{"formula": "Hg2Zn2TeSe3", "sg": "C2", "xc": "r2SCAN+rVV10", "volume per atom [Å³/atom]": 27}
{"formula": "Sr3AsP2", "sg": "P-62m", "xc": "r2SCAN+rVV10", "volume per atom [Å³/atom]": 29}
{"formula": "monoclinic HfZrO₄", "sg": "P2₁, monoclinic", "xc": "hybrid DFT (HSE06)", "volume per atom [Å³/atom]": 11}
{"formula": "monoclinic YTa₃O₉", "sg": "P2₁/m, monoclinic", "xc": "DFT (r2SCAN)", "volume per atom [Å³/atom]": 12}
{"formula": "cubic Hf₃ZnO", "sg": "Pm3̄m, cubic", "xc": "DFT (r2SCAN)", "volume per atom [Å³/atom]": 17}
{"formula": "orthorhombic Ti₃ZnN", "sg": "Cmcm, orthorhombic", "xc": "DFT (r2SCAN)", "volume per atom [Å³/atom]": 14}
{"formula": "C49 HfSi₂", "sg": "Cmcm, orthorhombic", "xc": "DFT (r2SCAN)", "volume per atom [Å³/atom]": 16, "observed": "volume = 16.23 Å³/atom (diffraction)"}
{"formula": "orthorhombic CuAlTeSe", "sg": "I2₁2₁2₁, orthorhombic", "xc": "r2SCAN+rVV10", "volume per atom [Å³/atom]": 24}
{"formula": "Cu2BeSnS4", "sg": "I-4", "xc": "DFT (r2SCAN)", "volume per atom [Å³/atom]": 18}
{"formula": "cubic Y₁₂Al₃O₅", "sg": "Ia3̄d, cubic", "xc": "DFT (r2SCAN)", "volume per atom [Å³/atom]": 23}
{"formula": "olivine MnFeSiO₄", "xc": "r2SCAN+U", "volume per atom [Å³/atom]": 11}
{"formula": "monoclinic NiS₃O₉", "sg": "Cc, monoclinic", "xc": "r2SCAN+U", "volume per atom [Å³/atom]": 14}